hexagonal Al2 B6 Hf1 (P6/mmm) by PBEsol → formation energy from the elements -0.3 eV per atom
hexagonal Bi3 Ca1 K1 Mg3 (P-6) by r2SCAN+rVV10 → formation energy from the elements -0.4 eV per atom
orthorhombic lithium tetrafluoroaluminate (Cmmm) by r2SCAN+rVV10 → formation energy from the elements -3.7 eV per atom
hexagonal Ba3 Ca3 Hg1 Sn2 (P-62m) by PBE → formation energy from the elements -0.5 eV per atom
monoclinic lithium nickel oxide (P21/c) by r2SCAN → formation energy from the elements -1.6 eV per atom; vs experiment: LiNiO2 (R-3m): formation enthalpy -593.2 kJ/mol, or -1.537 eV/atom (powder, 298 K, high-temperature oxide melt drop solution calorimetry)
rhombohedral Ge4 Sn1 Te5 (R3m) by r2SCAN+rVV10 → formation energy from the elements -0.1 eV per atom
tetragonal Ru2 Si2 Yb1 (I4/mmm) by PBEsol → formation energy from the elements -0.8 eV per atom
cubic Pt1 Zr1 (Pm-3m) by r2SCAN → formation energy from the elements -1.0 eV per atom; vs experiment: Pt1 Zr1 (Cmcm): formation enthalpy -190 kJ/mol
monoclinic Al1 F4 O2 V1 (Pc) by r2SCAN+rVV10 → formation energy from the elements -3.3 eV per atom
trigonal S2 Sc1 Tl1 (P-3m1) by r2SCAN+rVV10 → formation energy from the elements -1.6 eV per atom
CaY2H4O2 (Imm2) by r2SCAN → formation energy from the elements -1.9 eV per atom
tetragonal Au1 H3 Mg3 Pd2 (P-4m2) by r2SCAN → formation energy from the elements -0.4 eV per atom
triclinic silver ditungstate (P-1) by r2SCAN → formation energy from the elements -1.7 eV per atom
CoAlO3 (R-3) by r2SCAN → formation energy from the elements -2.3 eV per atom
tetragonal Ca1 Ge2 Mg4 Pb1 (P4/mmm) by r2SCAN → formation energy from the elements -0.3 eV per atom
tetragonal B1 Ca1 N1 (I4/mmm) by r2SCAN → formation energy from the elements -1.0 eV per atom